First-principles data

When SrCo2As2 [I4/mmm] is calculated with r²SCAN (remark: doubtful: it includes the strain energy of another functional's geometry), the formation energy per atom is -0.63 eV per atom.
We ran GGA-PBE on 15R-ZnS [R3m] and found that its V/N is 20.2 Å3/atom. Measurements on it find a volume of 19.85 Å³/atom (15-layer polytype, diffraction).
When the CdCuGe (010) surface [Ima2] (12.7 Å thick) is calculated with GGA-PBEsol, the average nearest-neighbor distance is 2.607 Å, the z_max − z_min of the slab's atomic positions is 11.66 Å and the min. internuclear distance is 2.486 Å.
We ran GGA-PBEsol on the ZrGeO4 (001) surface [I41/a] (13.2 Å thick) and found that its surface formation energy is 1.09 J/m2.
When WMoN2 [Pmm2] is calculated with AM05 (remark: doubtful: it includes the strain energy of another functional's geometry), the formation energy per atom is -0.54 eV per atom.
We ran rSCAN on the ordered Mg0.5Zn0.5O (11-20) surface [P3m1] (9.8 Å thick) (remark: doubtful: it includes the strain energy of another functional's geometry) and found that its surface formation energy is 1.36 J/m2.
When a neutral gallium-on-indium antisite defect (Ga_In) (6-fold site) in InGaO3 [Cm] (30-atom supercell) is calculated with GGA-PBEsol, the mean radial shift ⟨Δr⟩ of the defect's first neighbours (negative if inward) is -0.030 Å and the maximum displacement of a host atom from its unrelaxed position is 0.272 Å.
We ran PET-OMat-S (machine-learned potential) on In3Al5GaN9 [Cm] (near configuration) and found that its defect pairing energy (negative when pairing is favourable) is 0.009 eV.
When a neutral F interstitial in Ge4STe3 [Cm] (32-atom cell, from the pure elements) is calculated with GGA-PBE, the E_form is -2.08 eV.
We ran GGA-PBEsol on MnP-type RhGe and found that its average DOS within approximately ±0.2 eV of the Fermi level is 0.473 states/eV per atom.
We ran PBEsol+U on La2FeAlO6 [R-3] and found that its maximum atom-resolved spin moment is 4.196 Bohr magnetons.
We ran r²SCAN on phosphorus substituting for selenium (P_Se) (site 3 of 3) in a sheet of W2MoS3Se3 (x_P = 16.7%) (remark: doubtful) and found that its workfunction is 5.66 eV.
We ran SCAN on the (111) surface of LuIn3 [Pm-3m] (5.2 Å film) and found that its workfunction is 3.80 eV.
We ran rVV10 on a sheet of HfZrS3Te [Cm] (5 layers) and found that its cleaving energy is 0.37 J/m2.
We ran HSE on the BaZnAsF (100) surface [P4/nmm] (8.4 Å thick) and found that its ionization potential (IP) is 4.01 eV.
When In2Ga2AlSb2As3 [Cm] is calculated with GGA-PBE, the V/N is 28.4 Å3/atom.
We ran GW (G0W0@PBE) on Li3NbTe2S2 [Cmm2] and found that its calculated Eg is 3.43 eV.
We ran DFT-LDA on ordered MoTa0.5Nb0.5O4 [Cmm2] and found that its average DOS within approximately ±0.4 eV of the Fermi level is 0.405 states/eV per atom and its enthalpy of mixing ΔH_mix from the P-421m end members MoTaO4 and MoNbO4 is -1.777 meV atom⁻¹.
When the MgCd2SeTe2 (010) surface [Cm] (4.5 Å thick) is calculated with HSE06@PBE, the ionization potential (IP) is 6.22 eV.
We ran r²SCAN+rVV10 on the RbSO2F (001) surface [P21/m] (13.6 Å thick) and found that its electron affinity is 2.09 eV.
We ran r²SCAN+D3(BJ) on the (110) surface of β-brass (CuZn) [Pm-3m] (12.5 Å film) (remark: doubtful: it includes the strain energy of another functional's geometry) and found that its surface formation energy is 1.78 J/m2.
When Ti2Nb2CN3 [I4/mmm] is calculated with PET-MAD-S 1.6 (machine-learned potential), the V/N is 10.4 Å3/atom.
We ran MACE-MPA-0 (machine-learned potential) on the PbSnSSe (11-20) surface [R3m] (6.3 Å thick) and found that its surface formation energy is 0.34 J/m2.
We ran r²SCAN on HfTiNbN3 [C2] and found that its average DOS within approximately ±0.4 eV of the Fermi level is 0.362 states/eV per atom.
When the wurtzite CuCl (10-10) surface [P63mc] (9.7 Å thick) is calculated with GGA-PBEsol, the ionization potential (IP) is 5.45 eV.
We ran GGA-PBEsol on ordered Cd0.25Zn0.75O [Amm2] (remark: doubtful: the gap is so narrow that the bands may be inverted) and found that its reciprocal of the direction-averaged inverse hole effective mass is 0.189 m_e.
We ran optB88-vdW on the InScO3 (001) surface [C2/m] (19.7 Å thick) (remark: doubtful: it includes the strain energy of another functional's geometry) and found that its surface formation energy is 0.99 J/m2.
When TaW3N4 [C2] is calculated with LAK, the average DOS within approximately ±0.4 eV of the Fermi level is 0.456 states/eV per atom.
We ran r²SCAN on ordered PtS0.25Se1.75 [Pm] and found that its average DOS within approximately ±0.4 eV of the Fermi level is 0.195 states/eV per atom.
We ran GGA-PBEsol on the (110) surface of V2RuFe [P4/mmm] (4.1 Å film) (remark: doubtful) and found that its average DOS within approximately ±0.2 eV of the Fermi level is 0.873 states/eV per atom.
We ran GGA-PBE on the alpha-quartz SiO2 (0001) surface (9.1 Å thick) and found that its electron affinity is 4.62 eV. Measurements on SiO2 (amorphous) find an electron affinity of 0.9 eV (298 K).
We ran GGA-PBE on the (010) surface of TiSi [Cmmm] (6.2 Å film) and found that its average DOS within approximately ±0.2 eV of the Fermi level is 0.726 states/eV per atom.